Calculated properties

Crystal, Symmetry, Case, experiment, Functional, Remark, Result
PdGeF6, R-3m, -, -, DFT-PBEsol, -, mass density 3.888 g/cc; average nearest-neighbor distance ⟨d_NN⟩ 1.968 angstrom; unit cell dimension c 6.010 angstrom
Rh2O3(II)-type indium(III) oxide, -, +1.2% shear strain between [001] and [010], unstrained In2O3 (Ia-3): electron mass 0.3 m_e (density-of-states), DFT-r2SCAN, -, effective mass of electrons 0.17 m_e
KNaSrCaI6, R3, +1% uniaxial strain along [11-20], -, OFR2, -, computed smallest direct gap 4.298 eV
Sr2In2Se5, Ima2, -, -, DFT-r2SCAN, -, directionally averaged hole effective mass (harmonic mean) 0.427 m_e
CrRh2Ni9, P4/mmm, -, -, MACE-MPA-0 (machine-learned potential), -, mean atomic volume 11.7 A^3/atom
Ca2CoCuO4, Cmmm, -, -, BEEF-vdW, -, magnetic moment per atom 0.26 μ_B/atom
SnPbGe4Si10, Amm2, +0.75% biaxial strain in the (010) plane, -, GW (G0W0@r²SCAN), -, computed smallest direct gap 0.971 eV
Ti3Cr2C2N3, I4mm, -, -, PBEsol+SOC, -, magnetic moment per atom 0.33 μ_B/atom
Mn3AuN, P-4m2, +3% biaxial strain in the (110) plane, -, DFT-PBEsol, -, DOS within ~0.4 eV of E_F 0.917 states/eV per atom; maximum site-projected spin moment 3.043 μ_B; average in-plane stress (tensile positive) 7.287 GPa
WMo3VC5, Amm2, -, -, DFT-PBEsol, -, E_form -0.20 eV per atom
Au5In, R32, -, -, AM05, -, mean atomic volume 17.9 A^3/atom
Ni9In2GaN3, P-3m1, -, -, WC, -, computed band-gap energy 0.00 eV
Na2BePbP2, P3m1, -3% biaxial strain in the (0001) plane, -, DFT-PBEsol, -, total energy per atom referenced to zero strain 17.70 meV per atom; average in-plane stress (tensile positive) -4.394 GPa
VFe, Imma, -, VFe (Pm-3m): net moment 0.41 μB/atom (roughly), r²SCAN+SOC, doubtful, magnetic moment per atom 0.57 μ_B/atom
Ta2VWN4, P3m1, -2.4% biaxial strain in the (0001) plane, -, WC, -, DOS within ~0.2 eV of E_F 0.237 states/eV per atom
Al3N2As, I-4m2, "+1.5% biaxial strain in the (001) plane, other dimensions held", -, PET-OMAD-S (machine-learned potential), -, total energy per atom referenced to zero strain 5.466 meV per atom; average in-plane stress (tensile positive) 4.131 GPa